crystal	symmetry	system	functional	result	experiment
rock-salt PaC	-	-	r2SCAN	density 12.27 g/cm3; ΔE vs. competing phases -55 meV atom⁻¹; energy of cohesion 7.52 eV/atom; total DOS at the Fermi energy 0.76 per eV per atom	-
TiCu3CsSe4	P2, #3	-	r2SCAN+rVV10	density 4.78 g/cm3; ΔE vs. competing phases 6 meV atom⁻¹; energy of cohesion 4.07 eV/atom	-
In3Zr5Mg	P63/mcm, #193	-	r2SCAN	formation enthalpy -0.3 eV/atom	-
LaPO4	P21/c, #14	temperature: 300	Boltzmann equation in the hybrid HSE06	average κ_L at 300 K (HSE06, BTE) 2.94 W m-1 K-1; lowest directional lattice thermal conductivity at 300 K from the Boltzmann transport equation with HSE06 2.44 W m-1 K-1; κ_L,max/κ_L,min at 300 K (HSE06, BTE) 1.50; phonon ⟨Γ/ω⟩ at 300 K (HSE06, BTE) 1.95 %; HSE06 BTE fraction of phonon thermal conductivity arising from intermode tunneling at 300 K 10.87 %	thermal conductivity = 3.61 W/(m K) (polycrystal, 298 K, from thermal diffusivity)